Ga2S2Te (Immm, no. 71) by PBEsol → ΔE_f -0.35 eV atom⁻¹
TaWCoAl6 (P2) by r²SCAN → electronic density of states near the Fermi level (within about 0.2 eV) 0.441 states/eV per atom
Na2IrF6 (P-31m, no. 162), ε_biax = +1% in the (0001) plane by r²SCAN+rVV10 → net spin moment 0.11 Bohr magnetons per atom
Mo3SSe5 (Cm), -1.5% biaxial strain in the (001) plane by rev-vdW-DF2 → directional harmonic mean hole mass ⟨1/m_h*⟩⁻¹ 0.903 mₑ, E_strain 3.946 meV/atom, mean in-plane stress (negative in compression) -2.024 GPa
CoPdNi (Imm2, no. 44) by MACE-MPA-0 (machine-learned potential) → min. optical phonon freq. at Γ (imag. as negative) 137.2 cm^-1
BaIn6Si2 (P4/mmm, no. 123) by HSE06 → min. optical phonon freq. at Γ (imag. as negative) 24.41 cm^-1
SiS2 (C2/m, no. 12) by r²SCAN (remark: doubtful: it relaxed to a cell whose proportions differ from the given one's by over 8%) → average volume per atom 19.1 A^3/atom; vs expt.: SiS2 (I-42d): volume 21.34 Å³/atom (diffraction)
Mg2Cd2ZnTe5 (Cm, no. 8) by MACE-MPA-0 (machine-learned potential) → bulk modulus B_0 36 GPa
InBiS2 (C2/m, no. 12), pressurized to 3 GPa by PBEsol → electronic density of states near the Fermi level (within about 0.2 eV) 0.130 states/eV per atom
ZrFeCo4 (F-43m, no. 216), ε_biax = -2.4% in the (001) plane by HSE06 → computed band gap 0.00 eV
Pb4SnSe2Te3 (R-3m, no. 166), ε_biax = +0.75% in the (0001) plane by PBEsol → E_strain 0.688 meV/atom, mean in-plane stress (negative in compression) 0.489 GPa
C8H6N2O2Te4 (P-1, no. 2), ε_biax = +2% in the (010) plane by v2-sregTM (remark: doubtful: the gap is so narrow that the bands may be crossed or inverted) → computed minimum direct band gap 0.166 eV
FeCoZn (P3m1, no. 156) by r²SCAN → electronic density of states near the Fermi level (within about 0.2 eV) 0.784 states/eV per atom, spin polarisation of the electronic states near the Fermi level -63.37 %, largest single-site spin moment (m_max) 2.749 μB
CdGa4As4Se (Cm, no. 8) by PBEsol (remark: doubtful: it relaxed to a cell whose proportions differ from the given one's by over 8%) → average volume per atom 23.6 A^3/atom
Zn6STe5 (P3m1, no. 156) by r²SCAN → average volume per atom 27.0 A^3/atom
Cr2OTeBr2 (Pmmn), at 1 GPa by r²SCAN+rVV10 → average volume per atom 21.4 A^3/atom